Computed values

We ran DFT-HSE06 on trigonal TiC (titanium carbide) (No. 156) (remark: doubtful: the gap is so narrow that the bands may be crossed or inverted) and found that its calculated smallest direct gap is 0.637 eV.
We ran DFT (LDA) on AlN (aluminum nitride) (-1.6% biaxial strain in the (10-10) plane) and found that its calculated smallest direct gap is 4.279 eV. In the lab, unstrained AlN (P63mc) shows a band gap of 6.1 eV.
When cubic Cd4SnSiO8 (No. 216) is calculated with DFT-PBE, the bulk modulus is 131 GPa.
We ran DFT-PBE on hexagonal Pd3Co3GeSi2 (No. 174) (spins ferromagnetic) and found that its lattice constant a is 6.120 Å, its lattice constant c is 3.625 Å, its density is 8.825 g/cm³ and its mean distance to the nearest neighbour is 2.386 Å.
We ran HSE06@PBE on orthorhombic silicon diselenide (-0.5% biaxial strain in the (100) plane) and found that its calculated band gap is 2.59 eV. Experiment gives unstrained SiSe2 (phase not stated) a band gap of 2.4 eV.
We ran PET-OMAD-S (machine-learned potential) on tetragonal Zr2HgN2 (No. 99) (remark: without LO-TO splitting) and found that its highest zone-center phonon frequency is 560 cm⁻¹.
When Ge4Se3Te (P4mm) is calculated with rev-vdW-DF2, the mean electron effective mass is 0.20 electron masses.
When 4H-silicon carbide (-1% biaxial strain in the (10-10) plane) is calculated with DFT-PBEsol, the lattice constant c is 9.993 Å, the density is 3.257 g/cm³, the mean distance to the nearest neighbour is 1.877 Å, the shortest distance from Si to its first shell of neighbours is 1.876 Å, the longest distance from Si to its first shell of neighbours is 1.885 Å and the strain normal to the (10-10) plane is 0.367 %. In the lab, unstrained SiC (4-layer polytype, P63mc) shows a density of 3.21 g/cm³ (ceramic, sintered, mixed 4H/6H, powder with 0.6 wt% O). In the lab, unstrained SiC (4H, P63mc) shows a = 3.073, c = 10.05 Å.
We ran DFT-HSE06 on triclinic HFeO2 (No. 2) (at 6 GPa) and found that its net magnetic moment is 0.00 μB per atom.
We ran DFT-r2SCAN on monoclinic NbPO5 (niobium oxyphosphate) (No. 15) and found that its density is 3.809 g/cm³, its mean distance to the nearest neighbour is 1.640 Å, its lattice constant a is 7.461 Å, its lattice constant b is 7.388 Å, its lattice constant c is 7.414 Å and its β of the conventional cell is 119.5 °.
When trigonal Al8Se5S3 (No. 156) is calculated with PBEsol+D3, the calculated band gap is 1.11 eV.
When MgZnO2 (Cm) (+0.5% biaxial strain in the (010) plane) is calculated with DFT-PBEsol, the calculated band gap is 1.72 eV. In experiments on Mg0.5Zn0.5O (alloy), the band gap is 4.5 eV (film, metastable solid solution).
When CdI2-type zirconium diselenide is calculated with MACE-MPA-0 (machine-learned potential) (remark: doubtful: it includes the strain energy of another functional's geometry), the formation energy is -1.33 eV per atom.
We ran DFT-r2SCAN on orthorhombic Fe4PtPdNi2 (No. 25) and found that its density of states within about 0.2 eV of the Fermi level is 0.613 states/eV per atom, its spin polarisation near the Fermi level is -57.84 % and its largest spin moment on one atom is 3.294 μB.
We ran PBE+D3(BJ) on monoclinic TaMo3S6Se2 (No. 6) (+2% biaxial strain in the (001) plane, other dimensions held) and found that its mean distance to the nearest neighbour is 2.446 Å, its shortest distance from S to its first shell of neighbours is 2.415 Å and its longest distance from S to its first shell of neighbours is 2.446 Å.
We ran DFT-PBEsol on cubic Mg2GeO4 (magnesium orthogermanate) (No. 227) (remark: without LO-TO splitting) and found that its highest zone-center phonon frequency is 744 cm⁻¹. Measurements on Mg2GeO4 (Fd-3m) find a highest zone-centre phonon of 777 cm⁻¹ (powder, Raman).